DFT results

According to HSE06, Sc₂PbSb [Cmcm, no. 63] has a lowest Γ-point phonon frequency excluding acoustic modes (imaginary reported as negative) of 33.88 cm^-1. According to DD-RSH-CAM, C16H16N2S4 [P-1] has a calculated band-gap energy of 4.48 eV. At the HSE06 level, V₃Cr₃Sb₂ [R32, no. 155] (remark: doubtful: the average over energy may be far from the value at the Fermi level itself, and can even change the other way) shows an average DOS within approximately ±0.2 eV of the Fermi level of 0.487 states/eV per atom. According to rVV10, C₁₀H₁₆N₂O₃Se₄ [C2/c, no. 15] (remark: doubtful) has a harmonic mean of the directional hole effective masses of 6.528 m0. According to HSE06, Na₄Cu₂PSb [Amm2, no. 38] has a calculated min. direct gap of 1.330 eV. At the HSE03 level, Hf3Ga2 [P4/mbm] shows a mean atomic volume of 19.4 Å³/atom. At the r²SCAN level, chromium gallium carbide MAX phase shows an E_f of -0.05 eV/atom. At the vdW-DF level, ZnY₂GeN₄ [I4̄2m, no. 121] shows a calculated band-gap energy of 0.70 eV. According to HSE06, BaPb3O4 [P-62c] has a calculated band-gap energy of 2.92 eV. According to MACE-MPA-0 (machine-learned potential), K₂TaAlO₆ [I4/mmm, no. 139] has a mean atomic volume of 12.5 Å³/atom. At the r²SCAN level, Hf₂ZrVMn₂Si₄ [Cm, no. 8] (ε = +2.4% along [010], all other strain components zero) (remark: doubtful: the average over energy may be far from the value at the Fermi level itself, and can even change the other way) shows an average DOS within approximately ±0.2 eV of the Fermi level of 0.635 states/eV per atom. According to SOGGA, MnPtTe [R3m, no. 160] (under uniaxial strain of -1.5% in the [11̄00] direction) has an average DOS within approximately ±0.4 eV of the Fermi level of 0.301 states/eV per atom and a largest single-site spin moment (m_max) of 4.089 μ_B. At the EAM (force field) level, FePt₄Ni₄ [I4/mmm, no. 139] (under uniaxial strain of -2.4% in the [100] direction) shows a strain energy Es of 4.215 meV per atom and a σ_uniaxial (tensile > 0) of -4.763 GPa. According to r²SCAN, RuBi₂O₆ [C2/m, no. 12] ((100) in-plane biaxial strain of +1.6%) has a mean atomic volume of 13.4 Å³/atom. According to SG4, Zr₃ZnIn₂ [P4/mmm, no. 123] has an average DOS within approximately ±0.2 eV of the Fermi level of 0.715 states/eV per atom, a Hill shear modulus of 52.22 GPa, a Hill Young's modulus EH of 134.6 GPa, a single-crystal elastic constant C11 of 161.0 GPa, a single-crystal elastic constant C12 of 72.46 GPa and a single-crystal elastic constant C13 of 84.80 GPa. According to r²SCAN, RbLiHgTe2 [I-4m2] has a harmonic mean of the directional hole effective masses of 0.296 m0, a Hill shear modulus of 9.88 GPa, a Hill Young's modulus EH of 25.49 GPa, a single-crystal elastic constant C11 of 46.51 GPa and a single-crystal elastic constant C12 of 6.09 GPa. According to r²SCAN, BaCu3InS4 [Ama2] has a mean atomic volume of 21.1 Å³/atom. According to HSE06+D3, Zr₂TiSn₂Se₁₀ [P3m1, no. 156] (under uniaxial strain of -0.8% in the [11̄00] direction) has a calculated band-gap energy of 0.81 eV. According to SevenNet-0 (machine-learned potential), Zr₃As₄ [I4̄3d, no. 220] (under uniaxial strain of -1.6% in the [001] direction) has a mean atomic volume of 19.6 Å³/atom. At the r²SCAN level, Cs₄MgCdSn₂ [C2/m, no. 12] shows a calculated min. direct gap of 0.465 eV. According to MACE-MPA-0 (machine-learned potential), PbO₂ (lead dioxide) [Pnma, no. 62] ((010) in-plane biaxial strain of -1.5%) has a strain energy Es of 3.108 meV per atom and an average in-plane normal stress (+ tensile, − compressive) of -2.378 GPa. At the SCAN level, IrGe [Pnma, no. 62] (remark: doubtful: it includes the strain energy of another functional's geometry) shows an E_f of -0.38 eV/atom. Experiment gives IrGe (Pnma) a formation enthalpy of -66.21 kJ/mol (direct synthesis calorimetry). According to r²SCAN, CsLaPbF₆ [P321, no. 150] (P3-type order, 40% pairs of dissimilar atoms) has a total energy with respect to the P3 configuration with 60% unlike-atom pairs of 7.464 meV per atom. At the HSE06 level, Mg₃Au₄Al [I4/mmm, no. 139] shows a calculated band-gap energy of 0.00 eV.